Simulation summary

Mn8VW3 in P3m1 by PBEsol -> E_form -0.15 eV per atom
krypton (Kr) in P63/mmc by LDA (VWN) -> calculated Eg^dir 6.802 eV; vs observed: Kr (Fm-3m): band gap = 11.6 eV (exciton series limit in absorption and reflection)
Cr3GaC2 in P63/mmc by r²SCAN -> E_form -0.08 eV per atom
C2H6O6 in P21/c by vdW-DF-cx (remark: doubtful: it relaxed to a cell whose proportions differ from the given one's by over 8%) -> atomic volume 7.9 Å³ per atom; vs observed: volume = 8.71 Å³/atom (100 K, diffraction)